Calculated properties

Within HSE03, Zn2AgAu2Ca (P-3m1) is found to have a volume of 20 Å³ per atom.

InYS2 (R-3m) was studied in DFT-PBEsol, where its volume equals 25 Å³ per atom.

Within r²SCAN+D4, AsOCl (P4/nmm) is found to have a volume of 16 Å³ per atom.

Within optB88-vdW, PdMoTiHf (P4mm) is found to have a volume of 17 Å³ per atom.

ordered AgIn0.5Ga0.5SeTe (C2) (+2% biaxial strain in the (001) plane) was studied in DFT (r2SCAN), where its volume equals 30 Å³ per atom.

Within DFT-PBEsol, thortveitite (scandium pyrosilicate) (C2/m) (-1.5% biaxial strain in the (100) plane) is found to have a volume of 11 Å³ per atom. Experimentally, unstrained Sc2Si2O7 (C2/m) has a volume of 11.47 Å³/atom (diffraction).

Within vdW-DF-cx, In2AsPSe8 (P1) is found to have a volume of 28 Å³ per atom.

Within DFT (r2SCAN), AuIrHf4 (P4/mmm) is found to have a volume of 20 Å³ per atom.

Co2RuZrC (P4/mmm) was studied in MACE-MPA-0 (machine-learned potential), where its volume equals 12 Å³ per atom.

HfSnSiGeO7 (P1) (-1.2% uniaxial strain along [001]) was studied in rev-vdW-DF2, where its volume equals 13 Å³ per atom.

Within DFT-PBEsol, RhLaAs (I4_1md) (-0.75% biaxial strain in the (001) plane) is found to have a volume of 21 Å³ per atom. In the lab, unstrained RhLaAs (I41md) shows a volume of 21.84 Å³/atom (diffraction).

In2CdSiN4 (I-42m) (at 10 GPa) was studied in PET-MAD-S 1.6 (machine-learned potential), where its volume equals 13 Å³ per atom.

PdPtZrY (F-43m) was studied in BLYP, where its volume equals 21 Å³ per atom.

Ga4BP4Sb (R3m) was studied in OFR2, where its volume equals 20 Å³ per atom.

BaCuF4 (P4/mbm) was studied in DFT (r2SCAN), where its volume equals 16 Å³ per atom. Measurements on BaCuF4 (Cmc21) find a volume of 14.46 Å³/atom (diffraction).

Within DFT (r2SCAN), ZnPbCs2F6 (Fm-3m) is found to have a volume of 18 Å³ per atom.

Within DFT (r2SCAN), Au2Pt (P-3m1) is found to have a volume of 17 Å³ per atom.

Within DFT-PBEsol, CoPd2In2 (P3m1) is found to have a volume of 17 Å³ per atom.

Within DFT (r2SCAN), Cs2CaS2 (Ibam) is found to have a volume of 38 Å³ per atom.

Ag2Zn2AlGaTe6 (P1) (at 1.5 GPa) was studied in hybrid DFT (HSE06), where its volume equals 29 Å³ per atom.

Within DFT-PBEsol, Sr3GeN3 (R-3) is found to have a volume of 19 Å³ per atom.

Within DFT (r2SCAN), PbSi3Ge4 (R3m) is found to have a volume of 24 Å³ per atom.

Within PET-OMAD-S (machine-learned potential), ordered Cd0.25Hg0.75Te (I-42m) is found to have a volume of 35 Å³ per atom.

ScLi3As2 (P-3m1) was studied in DFT-PBEsol, where its volume equals 16 Å³ per atom.